- CdZn3O4 (space group Pm): DFT (r2SCAN) theoretical smallest direct gap 0.724 eV [lab value: CdZn3O4 (alloy, P63mc): band gap 2.46 eV (film, near-band-edge luminescence)]
- WMoSe2Te2 (space group P-6m2): hybrid DFT (HSE06) theoretical smallest direct gap 0.864 eV